Calculated properties

* rhombohedral In3Al2N2As3 [R3m]: GGA-PBEsol (remark: without LO-TO splitting) highest Γ-point phonon frequency 679 cm⁻¹
* tetragonal RhPt3Zn4 [P4/mmm]: HSEsol (remark: without LO-TO splitting) highest Γ-point phonon frequency 240 cm⁻¹
* trigonal Ga2AlAsSb2 [P3m1], +2.25% uniaxial strain along [0001]: r²SCAN (remark: without LO-TO splitting) highest Γ-point phonon frequency 323 cm⁻¹
* cubic SrO [F-43m], on the lattice of BaO: LDA (remark: without LO-TO splitting) highest Γ-point phonon frequency 246 cm⁻¹ [experiment: unstrained SrO (Fm-3m): highest zone-centre phonon = 227 cm⁻¹ (infrared dielectric response)]
* BaNiO3 [P63mc], +1.5% uniaxial strain along [11-20]: r²SCAN (remark: doubtful; without LO-TO splitting) highest Γ-point phonon frequency 646 cm⁻¹
* rhombohedral Ga4C3 [R-3m], on the lattice of Al4C3: r²SCAN (remark: without LO-TO splitting) highest Γ-point phonon frequency 807 cm⁻¹
* tetragonal CsSrH2F [P4/mmm], on the lattice of CsCaH2F: GGA-PBEsol (remark: without LO-TO splitting) highest Γ-point phonon frequency 1317 cm⁻¹
* monoclinic ordered Al2S2Te0.5Se0.5 [Cm], -3% biaxial strain in the (100) plane: HSE06+D3(BJ) (remark: without LO-TO splitting) highest Γ-point phonon frequency 540 cm⁻¹
* Co2AlGe2 [P-3m1]: r²SCAN (remark: without LO-TO splitting) highest Γ-point phonon frequency 360 cm⁻¹
* tetragonal VMn2 [I4/mmm]: LDA (remark: without LO-TO splitting) highest Γ-point phonon frequency 349 cm⁻¹
* NiSi [Pmmn]: PET-MAD-S 1.6 (machine-learned potential) (remark: without LO-TO splitting) highest Γ-point phonon frequency 424 cm⁻¹ [experiment: NiSi (Pnma): highest zone-centre phonon = 398 cm⁻¹ (film, Raman scattering at room temperature)]
* orthorhombic HfGe2 [Fddd]: GGA-PBEsol (remark: without LO-TO splitting) highest Γ-point phonon frequency 245 cm⁻¹
* tetragonal V2Si [I4/mcm]: optPBE-vdW (remark: without LO-TO splitting) highest Γ-point phonon frequency 492 cm⁻¹
* trigonal Ag2Al3 [P-3m1]: MACE-MPA-0 (machine-learned potential) (remark: without LO-TO splitting) highest Γ-point phonon frequency 264 cm⁻¹
* trigonal BeZn2SeTe2 [P3m1]: PET-OMat-S+D3(BJ) (machine-learned potential) (remark: without LO-TO splitting) highest Γ-point phonon frequency 522 cm⁻¹
* ReNbB2 [Amm2]: r²SCAN (remark: without LO-TO splitting) highest Γ-point phonon frequency 700 cm⁻¹